First-principles data

We ran DFT-r2SCAN on a two-dimensional crystal of zirconium disulfide and found that its unit cell dimension a is 3.693 Å and its z_max − z_min of the atomic positions is 2.870 Å.
We ran r2SCAN+rVV10 on rhenium at the hafnium position (ReHf) in 1T-hafnium disulfide (1 out of 9) and found that its unit cell dimension a is 3.601 Å, its unit-cell edge length c is 5.883 Å, its doped-site bond distance d_avg, averaged over the 6 nearest neighbours is 2.454 Å and its relative change in volume per atom is -1.589 %.
When hexagonal La5Sn3I (P63/mcm, no. 193) is calculated with DFT-r2SCAN, the unit cell dimension a is 9.795 Å and the unit-cell edge length c is 7.154 Å. Experimentally, La5Sn3I (P63/mcm) has a = 9.673, c = 6.987 Å (diffraction).
When niobium at the vanadium position (Nb_V) in hexagonal VWRh6 (P-6m2, no. 187) (1 out of 6) is calculated with DFT-r2SCAN, the unit cell dimension a is 5.435 Å, the unit-cell edge length c is 4.324 Å, the doped-site bond distance d_avg, averaged over the 12 nearest neighbours is 2.722 Å and the relative change in volume per atom is 0.597 %.